GGA-PBEsol run on AlInSb₂ (space group Cm, #8) finished: volume = 25.3 Å³/atom
DFT-LDA run on fcc Al, P = 3 GPa finished: volume = 15.3 Å³/atom; vs experiment: Al (Fm-3m) at ambient pressure: volume 16.41 Å³/atom (diffraction)
DFT-LDA run on tetragonal SiS2 (space group I-42d), -4.5% uniaxial strain along [100] finished: volume = 20.2 Å³/atom; vs experiment: unstrained SiS2 (I-42d): volume 21.34 Å³/atom (diffraction)
MACE-MPA-0 (machine-learned potential) run on cuprite (Cu₂O), +1% uniaxial strain parallel to [110] finished: volume = 13.2 Å³/atom; vs experiment: unstrained Cu2O (Pn-3m): volume 12.97 Å³/atom (diffraction)
DFT-LDA run on CdI2-type HfS₂, +1% uniaxial strain parallel to [11-20] finished: volume = 20.8 Å³/atom
SevenNet-l3i5 (machine-learned potential) run on Ti3Hf3C4Si2 (space group P3m1) finished: volume = 13.4 Å³/atom
GGA-PBE run on HfTa (space group Cmmm) finished: volume = 20.0 Å³/atom
r²SCAN run on h-MgO (space group P63/mmc), at 16 GPa finished: volume = 10.0 Å³/atom; vs experiment: MgO (Fm-3m) at ambient pressure: volume 9.34 Å³/atom (296 K, diffraction)
vdW-DF2 run on O3-type CoNaO₂, +0.8% uniaxial strain parallel to [1-100] finished: volume = 10.2 Å³/atom
MEAM (force field) run on CoNi3 (space group R-3m) finished: volume = 11.0 Å³/atom
DFT-LDA run on alpha-SnO (space group P4/nmm) finished: volume = 16.9 Å³/atom; vs experiment: volume 17.46 Å³/atom (diffraction)
r²SCAN run on Pd (space group Fm-3m, #225) finished: volume = 14.9 Å³/atom; vs experiment: volume 14.75 Å³/atom (diffraction)
SevenNet-l3i5 (machine-learned potential) run on TiHfSr₂O₆ (space group I4/m, #87) finished: volume = 13.1 Å³/atom
PET-OMAD-S (machine-learned potential) run on Li₂S (space group Pn-3m, #224) finished: volume = 23.2 Å³/atom; vs experiment: Li2S (Fm-3m): volume 15.62 Å³/atom (diffraction)
GGA-PBE run on Al₂YLaO₆ (space group Imm2, #44) finished: volume = 10.8 Å³/atom
PET-MAD-S 1.6+D3(BJ) (machine-learned potential) run on AgCuCl2 (space group P-4m2) finished: volume = 19.2 Å³/atom
SevenNet-l3i5+D3(BJ) (machine-learned potential) run on Zn₃MgTe₄ (space group Cm, #8) finished: volume = 29.6 Å³/atom
Tersoff (force field) run on Ge (space group Ia-3), at 1 GPa finished: volume = 20.7 Å³/atom; vs experiment: Ge (Fd-3m) at ambient pressure: volume 22.63 Å³/atom (298 K, diffraction)
SCAN run on Ga₂Ta (space group P6/mmm, #191) finished: volume = 15.6 Å³/atom
GGA-PBE run on GeHfO₄ (space group P-3m1, #164), P = 2 GPa (remark: doubtful) finished: volume = 25.4 Å³/atom; vs experiment: GeHfO4 (I41/a) at ambient pressure: volume 10.34 Å³/atom (diffraction)
DFT-LDA run on Si₇C (space group P-43m, #215), -1.5% (001) biaxial strain finished: volume = 16.6 Å³/atom
optB86b-vdW run on SiO₂ (space group P4₁2₁2, #92), P = 4 GPa finished: volume = 11.8 Å³/atom; vs experiment: SiO2 (P41212) at ambient pressure: volume 14.11 Å³/atom (10 K, diffraction)
PBE+D3(BJ) run on AlB5As6 (space group Amm2), at 0.5 GPa finished: volume = 18.3 Å³/atom
GGA-PBEsol run on GaIn₄BAs₆ (space group Cm, #8) finished: volume = 24.5 Å³/atom